First-principles data

1. MgCuAl2, (001) film, about 11 Å thick, with Ga for the outermost Al: LDA calculated band gap 0.00 eV
2. CdZnGe2O6 in R3, rhombohedral: GGA-PBE calculated band gap 1.66 eV
3. cubic Ag2O in Pn-3m, (111) surface, 10.9 Å film: WC calculated band gap 0.40 eV [observed: bulk Ag2O (Pn-3m): band gap 1.2 eV (approximate value)]
4. La5Y3O8H8 in P-4m2, tetragonal: vdW-DF-cx calculated band gap 2.45 eV
5. monoclinic GaAlO3 in C2/m, (100) surface, 11.5 Å film: HSE06@PBE calculated band gap 5.15 eV [observed: GaAlO3 (alloy, R-3c): band gap 6.45 eV (film, XPS energy-loss onset)]
6. NaLiTaNbO6 in C2: RPBE calculated band gap 3.91 eV
7. Ga5AlN6 in P31m, trigonal, (10-10) face, 4.8 Å slab: r²SCAN calculated band gap 1.66 eV
8. SnGeS2Se2 in Pm, monoclinic, two-dimensional (2D) nanosheet, 2-layer stack: LDA (remark: doubtful: the gap is so narrow that the bands may be crossed or inverted) calculated band gap 0.11 eV
9. cadmium dichloride (CdCl2) in R-3m, rhombohedral: HSE06@PBE calculated band gap 4.71 eV [observed: band gap 6.4 eV (single crystal, near-normal-incidence reflectance)]
10. cubic barium metatitanate in Pm-3m, cubic: LDA calculated band gap 1.79 eV [observed: band gap 3.41 eV (thermal gap from high-temperature equilibrium conductivity (above 600 C), conductivity minimum vs PO2)]
11. Al3PAsSb in P3m1, trigonal, (11-20) face, 6.2 Å slab: HSE06+D3(BJ) calculated band gap 0.71 eV
12. cuprite (red copper oxide), (111) face, 10.0 Å slab: vdW-DF-cx calculated band gap 0.50 eV [observed: bulk Cu2O (cuprite, Pn-3m): band gap 2.0 eV]